First-principles data

formula; symmetry; case; theory; remark; result; experiment
BiSbTe3; #12; atomically thin sheet, 2 layers; PBE+D3(BJ); -; cleavage energy 0.46 J/m2; -
Ge2BiSbTe5(010) surface; #8; 6.1 Å film; r2SCAN; -; surface formation energy 0.10 J/m2; -
Mg3SSe2; P-3m1; (10-10) surface, 9.8 Å film; PBEsol; -; surface formation energy 1.11 J/m2; -
monoclinic InGaO3(001) surface; -; 17.9 Å film; PBE; -; "⟨dNN⟩ 1.918 angstrom; separation of the film's two opposite outermost atomic planes 16.87 angstrom; closest atom–atom distance 1.834 angstrom"; -
SnGe2; #156; neutral F interstitial, 24-atom cell; TPSS; -; DOS near EF (about ±0.4 eV) 0.133 states/eV per atom; -
ordered Ge0.4Si0.6; #160; -; PBE; -; "a-axis length 3.939 angstrom; c lattice constant 48.23 angstrom"; -
ordered Sn0.125Ge0.875; #38; neutral Ge vacancy defect (site 5 of 5), 32-atom cell; optB88-vdW; -; DOS near EF (about ±0.4 eV) 0.187 states/eV per atom; -
ordered In0.25Ga0.75N(010) surface; #8; 4.9 Å film; HSE06@PBE; -; calculated band gap Eg 1.98 eV; In0.25Ga0.75N (alloy, P63mc): band gap 2.55 eV (film, 105 nm, 295 K, optical transmission)
ordered Hf0.5Zr0.5STe0.5Se0.5; #5; -; PBEsol; -; hole conductivity effective mass (directional harmonic mean) 1.327 m0; -
KAlMo2O8; P-3m1; (10-10) surface, 9.7 Å film; PET-OMat-S (machine-learned potential); -; surface formation energy 1.80 J/m2; -
hexagonal gallium(III) nitride; -; -; LDA; -; calculated band gap Eg 2.09 eV; band gap 3.39 eV (bulk)
diamond (carbon); -; -; GFN1-xTB (tight binding); -; atomic volume 5.6 Å^3/atom; volume 5.67 Å³/atom (323 K, diffraction)
nickel trialuminide (NiAl3); #12; (010)-oriented surface, 4.2 Å film; WC; doubtful: it includes the strain energy of another functional's geometry; surface formation energy 1.54 J/m2; -
TiSi3O8; #156; -; r2SCAN; -; "a-axis length 5.364 angstrom; c lattice constant 8.956 angstrom; ρ_calc 1.935 g/cm³; ⟨dNN⟩ 1.623 angstrom; average nearest-neighbor distance around Si (CN = 4) 1.615 angstrom"; -
GaAlO3; R-3; (10-11) surface, 16.1 Å film; HSE06@PBE; -; E_vac − E_VBM 8.41 eV; -
CsSbF6; R-3; (11-20) surface, 7.6 Å film; LDA; -; E_vac − E_VBM 9.88 eV; -
indium(II) telluride (InTe); #194; -; PBE; -; calculated band gap Eg 0.00 eV; InTe (I4/mcm): band gap 0.22 eV (polycrystal, optical absorption)
CdZn4S4Se; R3m; (11-20) surface, 5.8 Å film; PBEsol; -; E_vac − E_CBM 3.77 eV; -
AgAl; #166; neutral Ag on the Al site, 32-atom cell; PBEsol; -; "average displacement of first-nearest-neighbor atoms away from the defect site 0.022 angstrom; maximum atomic displacement in the host lattice 0.069 angstrom"; -
PbZnSeTe; #160; atomically thin sheet, 2 layers; PBE+D3(BJ); -; "⟨dNN⟩ 2.693 angstrom; vertical height h between the lowest and highest atoms 12.99 angstrom; average layer spacing d_avg 7.998 angstrom"; -
NaFe4Sb12; Im-3; -; LDA; -; "DOS near EF (about ±0.4 eV) 0.687 states/eV per atom; spin polarisation in the vicinity of the Fermi level -65.12 %; maximum local spin moment 0.871 μB"; ordered moment 0.6 μB (filled skutterudite, powder, for Fe, 2 K, neutron diffraction)
CuInSTe; #160; -; r2SCAN; -; "a-axis length 4.207 angstrom; c lattice constant 20.28 angstrom"; -
NbP; I41md; (110) surface, 7.0 Å film; PBE; -; workfunction 3.90 eV; -
BiSbS3; -; sheet; LDA; doubtful: it includes the strain energy of another functional's geometry; ΔHf -0.34 eV per atom; -
InGa2As2Sb; P3m1; -; PET-MAD-S 1.6+D3(BJ) (machine-learned potential); -; "C44 27.45 GPa; isotropic Poisson ratio (VRH) 0.273; theoretical Vickers hardness (Hv, empirical model) 4.475 GPa; polycrystalline P-wave velocity 4.134 km s⁻¹; vt (polycrystal) 2.310 km s⁻¹; elastic Debye temperature θD 257.8 K"; -
LaSO(110) surface; #64; 5.4 Å film; PBE0@PBE; -; calculated smallest direct gap 4.096 eV; -
chalcopyrite silver indium diselenide(110) surface; -; 10.7 Å film; PBEsol+D3(BJ)-ATM; -; E_vac − E_CBM 4.64 eV; -
TiGeSi(010) surface; #15; 12.5 Å film; PBEsol; -; workfunction 4.59 eV; -
Cu2HfP2; P-3m1; (0001) surface, 12.1 Å film; PBEsol; -; "⟨dNN⟩ 2.312 angstrom; separation of the film's two opposite outermost atomic planes 9.733 angstrom; closest atom–atom distance 2.184 angstrom"; -
HfSnSi2O8; #44; -; PBEsol; doubtful: the cell and its end members may not have kept one structure; SnSiO4–HfSiO4 mixing energy (I41md endmembers as reference) 3.156 meV per atom; -
NaCuAs; #194; -; PBE; doubtful; DOS near EF (about ±0.4 eV) 0.522 states/eV per atom; -
GaAlP2; R3m; neutral P vacancy (next to 1 Al and 3 Ga), 28-atom cell; PBE; -; "average displacement of first-nearest-neighbor atoms away from the defect site -0.181 angstrom; maximum atomic displacement in the host lattice 0.191 angstrom"; -